{"formula": "BaSi2", "sg": "I41/amd", "xc": "r2SCAN", "bulk modulus [GPa]": 49, "expt.": "BaSi2 (Pnma): bulk modulus 27.9 GPa"}
{"formula": "GeSe (germanium selenide)", "sg": "P2₁/m", "case": "carriers: electrons", "xc": "HSE06", "least vertical distance from the electrons' band to the next, near its edge, in HSE06, up to 5 eV [eV]": 0.00, "ratio of the heaviest to the lightest electron mass within the layers in HSE06": 12, "electron mass in the lightest direction within the layers in HSE06 [mₑ]": 0.12}
{"formula": "HfTi3O8", "sg": "P-1", "xc": "r2SCAN", "shear modulus [GPa]": 70, "Young's modulus [GPa]": 182}
{"formula": "scandium vanadium molybdenum carbide (Sc₂VMoC₄)", "sg": "P6₃/mmc", "xc": "isotropic Eliashberg theory in r2SCAN", "superconducting temperature by isotropic Eliashberg theory in r2SCAN [K]": 9.3}
{"formula": "ScZrNb3C3N2", "sg": "R3m", "case": "spin-orbit: if heavy", "xc": "anisotropic Eliashberg theory in r2SCAN", "superconducting temperature by anisotropic Eliashberg theory in r2SCAN, with any correction for spin-orbit coupling [K]": 15.7}
{"formula": "MgIn2SnO6", "sg": "R3", "xc": "HSE06", "calculated band gap [eV]": 3.5}
{"formula": "NaLaSn₂(P₂S₆)₂", "sg": "P1", "xc": "SCAN", "volume [Å³ per atom]": 23}
{"formula": "titanium molybdenum nitride (TiMoN₂)", "sg": "Pmmn", "xc": "PBEsol", "density [g/cm³]": 7.53, "energy above competing phases [meV/atom]": 45, "states at Fermi level [per eV per atom]": 0.20}